- SrPtSb (11-20) surface in P-6m2, film thickness 9.0 Å: DFT (LDA) D(E) averaged from about 0.2 eV below to about 0.2 eV above EF 0.730 states/eV per atom
- Au8Ag3Al2 in Cmmm: TM D(E) averaged from about 0.4 eV below to about 0.4 eV above EF 0.315 states/eV per atom
- In2BSb3 in I-4m2, Se substituting for Sb (next to 2 B), 1 in 15: DFT (r2SCAN) lattice parameter c 18.78 Å, relative change in volume per atom 0.490 %
- Y3PSb2 (100) surface in I4/mmm, film thickness 6.3 Å: hybrid DFT (HSE06) (remark: doubtful: it includes the strain energy of another functional's geometry) specific surface energy 1.25 J/m2
- La2RuAlO6 (11-20) surface in R-3, film thickness 8.3 Å: SevenNet-0 (machine-learned potential) specific surface energy 0.96 J/m2
- Sr6N2OF3 in C2/m, (010) surface, 11.1 Å film: DFT (PBEsol) specific surface energy 0.76 J/m2
- Mn3FeB4 in Pm: hybrid DFT (HSE06) magnetic moment per atom 1.43 Bohr magnetons per atom
- PtPd9Bi2 in P4/mmm, Zn_Pd (site 2 of 4), sublattice concentration 1/18: BEEF-vdW (remark: doubtful: it includes the strain energy of another functional's geometry) substitutional energy -0.26 eV
- CrTi2ZrN4 in P4/mmm, Nb substituting for Zr, 1 in 4: PBEsol+DMFT max. long-lived d moment (PM state) 2.531 μ_B, maximum short-time (τ = 0) d-shell moment 2.943 μ_B
- Pd5SnSe in P4/mmm, Ge substituting for Sn, 1 in 4: DFT (r2SCAN) D(E) averaged from about 0.4 eV below to about 0.4 eV above EF 0.551 states/eV per atom
- CaMg3 (0001) surface in P6_3/mmc, film thickness 10.6 Å: DFT (LDA) (remark: doubtful: it includes the strain energy of another functional's geometry) specific surface energy 0.69 J/m2
- ordered Hf0.6Zr0.2Ti0.2Se2, S_Se (site 2 of 10) in a sheet, sublattice concentration 1/20: hybrid DFT (HSE06) (remark: doubtful: it includes the strain energy of another functional's geometry) substitutional energy -0.32 eV
- RuIr5 in P4/mmm, (110) surface, 5.7 Å film: DFT (LDA) (remark: doubtful) D(E) averaged from about 0.2 eV below to about 0.2 eV above EF 1.269 states/eV per atom
- VMoNi8 in P4/m: MACE-MPA-0 (machine-learned potential) bulk modulus K 213 GPa
- Hf5Ru4Zn in P4/mmm: MACE-MPA-0 (machine-learned potential) lowest Γ-point phonon frequency excluding acoustic modes (imaginary reported as negative) 41.65 cm⁻¹
- Ag9In5 in P3m1, Cd substituting for In (site 4 of 5), 6.67% Cd: DFT (r2SCAN) unit-cell parameter a 3.039 Å, lattice parameter c 35.48 Å, mean distance between the dopant and its 6 nearest neighbours 3.148 Å, relative change in volume per atom 0.051 %
- Sr2Sb2Te (101) surface in I4/mmm, film thickness 4.2 Å: hybrid DFT (HSE06) calculated band gap 0.94 eV
- ordered Hf0.5Zr0.5B2 (11-20) surface in P6/mmm, film thickness 7.9 Å: BEEF-vdW (remark: doubtful: it includes the strain energy of another functional's geometry) specific surface energy 3.69 J/m2
- Sc2Zr2N3 in C2/m: DFT (r2SCAN) shortest interatomic distance 2.195 Å
- In2Al3P5 in C2, (100) surface, 8.9 Å film: PBEsol+D3(BJ) electron affinity χ 3.57 eV
- akimotoite (magnesium metasilicate), Co_Mg, sublattice concentration 1/8: LAK total spin magnetic moment of the cell 2.999 μ_B, largest atomic spin magnetic moment 2.692 μ_B
- barium vanadium trisulfide (BaVS3) in C222_1, (110) surface, film thickness 22.9 Å: hybrid DFT (HSE06) largest atomic spin magnetic moment 1.050 μ_B
- ordered In0.25Ga0.75P0.875As0.125 in R3m, Hg_Ga (site 6 of 6), sublattice concentration 1/18: hybrid DFT (HSE06) substitutional energy 2.18 eV
- Ta3Mo, film with its surfaces parallel to the (001) planes, ≈11-Å-thick layer, film plane {332} in the underlying cubic frame, outermost Ta exchanged for W: DFT (r2SCAN) D(E) averaged from about 0.2 eV below to about 0.2 eV above EF 0.742 states/eV per atom
- BaPd2Au (11-20) surface in R-3m, film thickness 4.6 Å: DFT (r2SCAN) work function Φ 3.79 eV
- alpha-vanadia, Cu_V, sublattice concentration 1/8: PBE0 (remark: doubtful) calculated largest Eg near the Fermi energy 2.546 eV [experiment: undoped V2O5 (Pmmn): optical gap 2.31 eV (powder, diffuse reflectance)]
- BeCuGaSe3 in Cm: PBEsol+U calculated band gap 0.91 eV
- SrCuGe (110) surface in I4_1md, film thickness 4.6 Å: vdW-DF3-opt1 D(E) averaged from about 0.2 eV below to about 0.2 eV above EF 0.493 states/eV per atom
- PdAu3Cu3Sn5 in Cm, neutral Sn vacancy (site 1 of 5), 36-atom cell, from the pure elements: DFT (r2SCAN) (remark: doubtful: a label or description may not fit the structure that was computed) formation enthalpy 1.28 eV
- TiNb4TaC6 in P1, V_C^{×} (next to 4 Nb and 2 Ta), 36-site supercell, all Δμ = 0 relative to the elemental phases: DFT (PBEsol) formation enthalpy 0.20 eV
- KCdBi in P4/nmm: DFT (r2SCAN) (remark: doubtful: differences from other cells or methods may come from unequal k-meshes, smearings or other settings) Hill shear modulus 10.87 GPa, Young's modulus (Voigt–Reuss–Hill average) 27.99 GPa, C11 44.68 GPa, C12 12.75 GPa, C44 7.75 GPa
- ordered AlP0.5Sb0.5 (110) surface in I-42d, film thickness 10.3 Å: DFT (PBEsol) specific surface energy 0.77 J/m2